Calculated properties

Within MACE-MPA-0 (machine-learned potential), Cd4BeSe5 (space group I-4) is found to have a V/N of 27 Å^3/atom.
Experimentally, unstrained Al2O3 (R-3c) has a volume of 8.48 Å³/atom (diffraction). Within PET-MAD-S 1.6+D3(BJ) (machine-learned potential), aluminum(III) oxide (space group R3m) (under biaxial strain of +2.4% in the (10-10) plane) is found to have a V/N of 9 Å^3/atom.